Ba4SrZr5O15 (space group Cmmm) by r2SCAN0 => computed band gap 5.8 eV
Mn (space group Im$\bar{3}$m, cubic) by LDA => computed band gap 0.0 eV; vs measured: Mn (P4132): band gap = 0 eV (a metal, no gap)
4H-SiC, biaxial ε$_{∥}$ = +2.4%, (0001) plane by PET-OMAD-S+D3(BJ) (machine-learned potential) => lowest optical phonon at the zone centre (negative if imaginary) 186.5 cm⁻¹
HfO2 (space group P42/nmc), -3.6% biaxial strain in the (001) plane by GW (G0W0@LDA) => computed smallest direct gap 6.563 eV; vs measured: unstrained HfO2 (phase not stated): smallest direct gap = 5.9 eV
BaCaTi$_{2}$O$_{6}$ (space group Fm$\bar{3}$m, cubic), biaxial ε$_{∥}$ = -0.75%, (111) plane by r2SCAN => energy relative to the unstrained cell 1.689 meV/atom, mean in-plane stress, positive in tension -3.008 GPa
α-LiAlO$_{2}$ (space group R$\bar{3}$m, rhombohedral), biaxial ε$_{∥}$ = +0.5%, (0001) plane by PBEsol => lowest optical phonon at the zone centre (negative if imaginary) 252.2 cm⁻¹, mean electronic relative permittivity 3.121
BaTi$_{2}$SnS$_{6}$ (space group P4/mmm, tetragonal), under 0.5 GPa by PBE => volume 22 Å³ per atom
CdZnO$_{2}$ (space group P$\bar{4}$m2, tetragonal) by PBEsol => lowest optical phonon at the zone centre (negative if imaginary) 93.58 cm⁻¹